compound	space group	case	theory	V/N [Å³ per atom]	observed
CaTiF6	Fm-3m	+1% uniaxial strain along [110]	r2SCAN	17.5	unstrained CaTiF6 (R-3m): volume 16.99 Å³/atom (diffraction)
Ta5Zr	No. 10	-	SevenNet-l3i5 (machine-learned potential)	19.0	-
ordered Mg0.4Cd0.6Se	No. 166	-	PBEsol	21.5	-
Ga5N2PSbAs	Cm	-	PBEsol	17.7	-
WMoGe2Si2	Cm	-	PBEsol	14.1	-
LaAu4Zn	F-43m	-	PBEsol	19.9	-
Ga3NPSb	No. 156	-	r2SCAN	19.8	-
CuTi2Ge	No. 123	-	MACE-MPA-0 (machine-learned potential)	14.7	-
Sn2CdPbSe4	No. 47	-	MACE-MPA-0 (machine-learned potential)	27.2	-
CdZn2In2O6	R3m	at 2.5 GPa	r2SCAN+rVV10	13.1	-
SnSSe	No. 24	-	PET-MAD-S 1.6 (machine-learned potential)	30.0	-
Bi4AuAg3Sr4	No. 8	-	PBEsol	28.3	-